tetragonal ErFe2B2 (I4/mmm, tetragonal) was studied in DFT (PBE), where its formation energy from the elements equals -0.46 eV atom⁻¹.

Within r2SCAN+rVV10, monoclinic KAgCl3 (C2/m, monoclinic) is found to have a formation energy from the elements of -1.32 eV atom⁻¹.

orthorhombic TlAlF4 (Cmc21, orthorhombic) was studied in DFT (r2SCAN), where its mass density equals 5.62 g/cm³, its energy above the lowest-energy combination of other phases equals 56 meV atom⁻¹ and its cohesive energy Ec equals 4.74 eV atom⁻¹. When TlAlF4 (tetragonal, P4/mmm) is measured, the density is 6.09 g/cm³.

orthorhombic CsLi4Cl5 (Cmcm, orthorhombic) was studied in DFT (PBE), where its formation energy from the elements equals -1.88 eV atom⁻¹.

orthorhombic TlCaIBr2 (Pnma, orthorhombic) was studied in r2SCAN+rVV10, where its theoretical bandgap equals 3.94 eV.

CoTiCl5 (C2/m) was studied in r2SCAN+U+rVV10, where its V/N equals 22.7 Å^3/atom.

monoclinic Rb4PtC16Cl6 (Cm, monoclinic) was studied in r2SCAN+rVV10, where its V/N equals 18.3 Å^3/atom.

Within r2SCAN+rVV10, Rb2LiInI6 (I4) is found to have a formation energy from the elements of -1.20 eV atom⁻¹.

Within DFT (r2SCAN), orthorhombic Cr3BC (Cmcm, orthorhombic) is found to have a formation energy from the elements of -0.12 eV atom⁻¹.

Within DFT (r2SCAN), cubic Mn3Ni4Al (Im-3m, cubic) is found to have a magnetic moment of 1.85 Bohr magnetons per atom.

MnAlB (Cmcm) was studied in DFT (r2SCAN), where its stabilization energy of the lowest collinear or noncollinear state relative to the ferromagnet equals 97 meV per magnetic atom.

Within a fit to the RPA's screening (on r2SCAN's bands), tetragonal Cs2GeXeF6 (I4/mmm, tetragonal) is found to have an inverse screening length μ of 1.32 Å⁻¹.

rhombohedral Cs3RbSn (R-3m, rhombohedral) was studied in DFT (r2SCAN), where its V/N equals 79.3 Å^3/atom.

hexagonal NbO2 (P63/mmc, hexagonal) (no spin) was studied in DFT (r2SCAN), where its V/N equals 12.6 Å^3/atom. Measurements on NbO2 (I41/a) find a volume of 11.71 Å³/atom (diffraction).

Within r2SCAN+rVV10, triclinic NaAlP8 (P-1, triclinic) is found to have a V/N of 19.4 Å^3/atom.

orthorhombic NaAuSe (Cmcm, orthorhombic) was studied in hybrid DFT (HSE06), where its theoretical bandgap equals 2.45 eV.